Within SevenNet-l3i5 (machine-learned potential), N2 O1 Zr2 (space group No. 139) is found to have a G_VRH of 31.87 GPa, a VRH-averaged elastic modulus E of 88.96 GPa, a highest Γ-point phonon frequency of the simulation cell of 771.5 1/cm, a νH of 0.396, a polycrystalline longitudinal elastic wave velocity vl of 6.704 km s⁻¹ and an aggregate shear-wave velocity VS of 2.786 km s⁻¹.

CoNiGe2Si2 (space group R-3m) (+3.38% shear strain between [1-100] and [0001]) was studied in LDA, where its N(E) within ~0.2 eV of EF equals 0.206 states/eV per atom, its strain energy per atom equals 2.715 meV atom⁻¹ and its shear stress equals 1.943 GPa.

Experimentally, HgSe (F-43m) has a volume of 27.98 Å³/atom (diffraction). tiemannite (HgSe) was studied in PBE+D3, where its atomic volume equals 29.4 Å3/atom.

Within PBEsol, Ga1 In6 P7 (space group No. 160) is found to have a reciprocal of the direction-averaged inverse hole effective mass of 0.127 m0.